First-principles data

Zn6CdMgO8 (No. 8) | LDA | heat of formation: -1.82 eV atom⁻¹
TiZrHfN3 (No. 44), (010) face, 4.4 Å slab | r2SCAN | specific surface energy: 1.58 J/m²
YCBr (No. 12), two-dimensional crystal, 2-layer slab | vdW-DF-cx | cleaving energy: 0.24 J/m²
A15 niobium-germanium, Bi_Ge center, 25% Bi doping | MS2 (remark: doubtful) | average DOS within approximately ±0.4 eV of the Fermi level: 0.877 states/eV per atom
sulvanite copper niobium selenide, As_Se center, 1 out of 16 | PBE | energy of substitution: 1.58 eV
alpha-cristobalite germanium dioxide (No. 92), (001) face, 9.0 Å slab | PBE0@PBE | theoretical band-gap energy: 4.81 eV; vs lab value: bulk GeO2 (rutile, P42/mnm): band gap 4.68 eV (10 K, optical absorption)
fluorite-type barium chloride, (111) face, 16.7 Å slab | PBEsol | specific surface energy: 0.20 J/m²
ordered AlSb0.5As0.5 (No. 115), Sn_Al center, 1 out of 16 | PBE | energy of substitution: 1.23 eV
TiC (P63/mmc), neutral Ti vacancy, 32-atom cell, C-rich | PET-OMat-S (machine-learned potential) | energy of formation: 7.12 eV
HgSiCSe (No. 160) | PBE+rVV10L (remark: doubtful: it includes the strain energy of another functional's geometry) | heat of formation: 0.68 eV atom⁻¹
AlYLuMg (No. 216) | PBEsol (remark: without LO-TO splitting) | highest Γ-point phonon frequency: 243 cm⁻¹
r-Al2Ti, Si_Al center (next to 6 Al and 6 Ti), 1 out of 16 | LDA | a: 3.884 Å | lattice parameter c: 23.91 Å | doped-site bond distance d_avg, averaged over the 12 nearest neighbours: 2.779 Å | per-atom volume change ΔV/V_0: -0.943 %
MoSeTe (P-3m1), sheet, 4 layers | HSE06@PBE | electron affinity (EA): 3.40 eV
GeSiC (No. 12) | PBEsol (remark: doubtful: it includes the strain energy of another functional's geometry) | heat of formation: 0.37 eV atom⁻¹
half-Heusler NiScSb, (110) face, 19.2 Å slab | r2SCAN | electron affinity (EA): 3.72 eV
PtZrS2Te2 (No. 6) | rev-vdW-DF2 | average DOS within approximately ±0.2 eV of the Fermi level: 0.193 states/eV per atom
MoWTi2S8 (No. 156), Cl_S center (site 5 of 8), 1 out of 24 | PBE+D3(BJ) (remark: doubtful) | average DOS within approximately ±0.4 eV of the Fermi level: 0.223 states/eV per atom
AlGaInBSb4 (No. 8), Ge_Ga center, 1 out of 4 | SevenNet-0 (machine-learned potential) | energy of substitution: 0.44 eV
ScHfN2 (No. 123) | PBE | volume: 11.6 Å³ per atom
AuYGe (No. 36), Hf_Y center, 1 out of 8 | PBE | energy of substitution: 1.79 eV
monoclinic AlGaO3, (100) face, 11.8 Å slab | WC | electron affinity (EA): 4.18 eV
V2CO2 (No. 119), two-dimensional crystal, 3-layer slab | PBE+D3(BJ) | average DOS within approximately ±0.2 eV of the Fermi level: 0.767 states/eV per atom | spin polarization near E_F: 47.65 % | largest local spin magnetic moment μ_spin: 0.418 μ_B
Co5Fe (No. 187), (11-20) face, 7.4 Å slab | r2SCAN | average DOS within approximately ±0.2 eV of the Fermi level: 0.719 states/eV per atom | spin polarization near E_F: -64.43 % | largest local spin magnetic moment μ_spin: 3.064 μ_B
Janus SnSSe, two-dimensional crystal, 4-layer slab | LDA (remark: doubtful) | ionisation energy: 6.79 eV